| compound | space group | system | functional | result | experiment |
|---|---|---|---|---|---|
| α-La₂S₃ | - | (001) in-plane biaxial strain of +1.5% | LDA | volume 24.0 Å³/atom | unstrained La2S3 (Pnma): volume 25.78 Å³/atom (diffraction) |
| h-BN | - | - | rev-vdW-DF2 | calculated smallest direct gap 3.517 eV | BN (hexagonal (h-BN), P63/mmc): smallest direct gap 6.45 eV (film, doped, 300 K, photocurrent excitation spectroscopy) |
| monoclinic Y₃In₃AlGaN₈ | Cm | +2.4% [001] uniaxial strain, lateral dimensions fixed | LDA | electron effective mass 0.17 m_e | - |
| monoclinic In₃Ga₂AlP₆ | Cm | -1% [100] uniaxial strain | GFN1-xTB (tight binding) | volume 23.8 Å³/atom | - |